With PBE+U, we obtain for IrMoO5 [Amm2] a calculated band gap of 0.00 eV.

Calculations on Mn2AuZn [P4/mmm] (+2.25% uniaxial deformation along [110], cell otherwise fixed) with GGA-PBE (remark: not the ground state) yield a calculated band gap of 0.00 eV.

Calculations on CoW2Ge3Si3 [I4mm] with MS2 yield a calculated band gap of 0.00 eV.

Calculations on L12 FeNi3 [Pm-3m] ((001)-plane biaxial strain: +1%) with GGA-PBEsol yield a calculated band gap of 0.00 eV.

Calculations on WO2Cl2 [Pmc21] (uniaxial strain ε = -2% along [100]) with PBE0@PBE yield a calculated band gap of 3.95 eV. Experimentally, unstrained WO2Cl2 (Cc) has a band gap of 2.8 eV (UV-vis diffuse reflectance).

Calculations on MgO (+4.5% biaxial strain in (111), no Poisson relaxation) with HSE06@PBE yield a calculated band gap of 5.42 eV. In the lab, unstrained MgO (Fm-3m) shows a band gap of 7.8 eV (direct).

Calculations on CuAu-type Ga0.5In0.5As (+1% biaxial strain in (001), no Poisson relaxation) with r2SCAN0 yield a calculated band gap of 1.46 eV. In the lab, Ga0.5In0.5As (alloy) shows a band gap of 0.8 eV (polycrystal, 100 K, direct, n = 5e16 to 2.5e18 cm-3, photoconductivity).

With HSE06@PBE, we obtain for InGaN2 [R3m] (+1% uniaxial strain along [0001]) a calculated band gap of 1.13 eV. Experiment gives In0.5Ga0.5N (alloy, wurtzite, P63mc) a band gap of 1.75 eV (film, 295 K, optical absorption).

With rSCAN, we obtain for CuAu3 [Pm-3m] a calculated band gap of 0.00 eV. As measured, it has a band gap of 0 eV (ordered L1_2, metallic, no gap).

With GGA-PBEsol, we obtain for Co3PtNi8 [C2/m] a calculated band gap of 0.00 eV.

Calculations on TiO2 [P42/nmc] with GW (G0W0 from PBE) yield a calculated band gap of 3.78 eV. Experiment gives TiO2 (anatase, I41/amd) a band gap of 3.26 eV.

Calculations on Pt3SSe5 [P3m1] (uniaxial strain ε = -0.5% along [11-20]) with PBE+D3(BJ) yield a calculated band gap of 0.00 eV.

Calculations on L11 AgSbTe2 with RPBE yield a calculated band gap of 0.00 eV. As measured, AgSbTe2 (alloy, Fm-3m) has a band gap of 0.3 eV (optical reflectance).

Calculations on NaBiTi2O6 [R3] with r2SCAN0 yield a calculated band gap of 5.08 eV. As measured, Bi0.5Na0.5TiO3 (rhombohedral perovskite, R3c) has a band gap of 3.3 eV.

With GGA-PBE, we obtain for MgGeN2 [R3m] (remark: doubtful: the gap is so narrow that the bands may be crossed or inverted) a calculated band gap of 0.06 eV. When MgGeN2 (Pna21) is measured, the band gap is 4.28 eV (film, optical transmittance).

Calculations on InGa3Al2N6 [P-4m2] ((110)-plane biaxial strain: -1.5%) with HSE06@PBE yield a calculated band gap of 2.54 eV.

Calculations on a free-standing 2D crystal of SnMgO2 (at the lattice parameters of SnCdO2) with GGA-PBEsol yield a calculated band gap of 2.21 eV.

Calculations on CdZnS2 [P3m1] (+2.4% biaxial strain in the (0001) plane, other dimensions held) with HSE yield a calculated band gap of 2.35 eV.

With PBE+SOC, we obtain for RuNi [R-3m] a calculated band gap of 0.00 eV.

Calculations on BiSbAs2O8 [Pm] (+3% uniaxial deformation along [001], cell otherwise fixed) with rVV10 yield a calculated band gap of 3.03 eV.

Calculations on zinc blende AlP (+1% biaxial strain in (110), no Poisson relaxation) with HSE yield a calculated band gap of 2.34 eV. As measured, unstrained AlP (F-43m) has a band gap of 2.52 eV.

Calculations on CsS2O6 [Fd-3m] with GGA-PBE yield a calculated band gap of 0.00 eV.

With optB88-vdW, we obtain for ordered SnS0.5Se1.5 [P3m1] (at the lattice parameters of Pt2SSe3) a calculated band gap of 0.00 eV.

With GGA-PBE, we obtain for CrTiCN [R3m] a calculated band gap of 0.00 eV.